Li6UO6 in R-3; DFT-LDA (remark: doubtful: it includes the strain energy of another functional's geometry); formation enthalpy -2.69 eV per atom
Li5IrO4 in C2/m; MACE-MPA-0 (machine-learned potential); formation enthalpy -1.67 eV per atom
Zn2SnPbAs4 in Ama2; GGA-PBEsol; formation enthalpy -0.05 eV per atom
CsKCuBrCl6 in P4/nmm; r2SCAN-L (remark: doubtful: it includes the strain energy of another functional's geometry); formation enthalpy -1.15 eV per atom
BaMgZnGa2 in F222; MACE-MPA-0 (machine-learned potential); formation enthalpy -0.33 eV per atom
Au7Ag in Fm-3m; HSE; formation enthalpy -0.02 eV per atom
Ta2MoS2Se4 in P3m1; r²SCAN (remark: doubtful: it includes the strain energy of another functional's geometry); formation enthalpy -0.89 eV per atom
Ge2H2Cl4 in P2_1/c; r2SCAN+D3(BJ); formation enthalpy -0.69 eV per atom
LaPdCuGa in R3m; GGA-PBEsol; formation enthalpy -0.56 eV per atom
C2H10N2Te5 in P21212; vdW-DF2 (remark: doubtful: it includes the strain energy of another functional's geometry); formation enthalpy 0.15 eV per atom
Ir4HgTl3 in P4/mmm; SCAN (remark: doubtful: it includes the strain energy of another functional's geometry); formation enthalpy 0.78 eV per atom
Nb3SnO6 in P6_322; MS-B86bl (remark: doubtful: it includes the strain energy of another functional's geometry); formation enthalpy -2.05 eV per atom
NbAu in Pnma; HSE; formation enthalpy -0.02 eV per atom
Au3Sn in Fm-3m; RPA@r2SCAN (remark: doubtful: it includes the strain energy of another functional's geometry); formation enthalpy 0.01 eV per atom
Ca2HfO4 in I4/mmm; BLYP; formation enthalpy -3.40 eV per atom
TiPt in P4/nmm; RPA@PBEsol (remark: doubtful: it includes the strain energy of another functional's geometry); formation enthalpy -0.79 eV per atom
Sb9Se4S2 in P-1; PET-OMAD-S (machine-learned potential); formation enthalpy -0.14 eV per atom
Al5NAs3Sb in Cm; HSE (remark: doubtful: it includes the strain energy of another functional's geometry); formation enthalpy -0.44 eV per atom
SbSeI in P6_3mc; DFT-LDA; formation enthalpy -0.46 eV per atom [observed: SbSeI (Pnma): formation enthalpy -77.31 kJ/mol (powder, 298 K, electromotive force)]
pentaerythritol (C5H12O4); HSE (remark: doubtful: it includes the strain energy of another functional's geometry); formation enthalpy -0.52 eV per atom [observed: formation enthalpy -920.5 kJ/mol (combustion calorimetry)]
Ti6In2O in Fm-3m; GGA-PBEsol; formation enthalpy -0.81 eV per atom
C4H8N2O2Se in P-1; r2SCAN+D3(BJ); formation enthalpy -0.15 eV per atom
InGa2B2P5 in R3m; MACE-MPA-0 (machine-learned potential); formation enthalpy -0.04 eV per atom
NiAgIr6 in P4/mmm; HSE; formation enthalpy 0.29 eV per atom
Sr3ZnSb2O9 in P-3m1; HSE; formation enthalpy -2.17 eV per atom
YCrCo6 in P4/mmm; r²SCAN (remark: doubtful); formation enthalpy 0.21 eV per atom
MgAu2Ga in P63/mmc; HSE (remark: doubtful: it includes the strain energy of another functional's geometry); formation enthalpy -0.45 eV per atom
K4PdP2 in R-3m; PET-OMat-S (machine-learned potential); formation enthalpy -0.32 eV per atom
Fe2MnPd in Fm-3m; revTPSS (remark: doubtful: it includes the strain energy of another functional's geometry); formation enthalpy 0.21 eV per atom
Ga7AlS8 in P3m1; rVV10; formation enthalpy -0.79 eV per atom
CoNiCu3Al5 in P4mm; MACE-MPA-0 (machine-learned potential); formation enthalpy -0.38 eV per atom
AgSbO2 in Pma2; TM (remark: doubtful: it includes the strain energy of another functional's geometry); formation enthalpy -0.88 eV per atom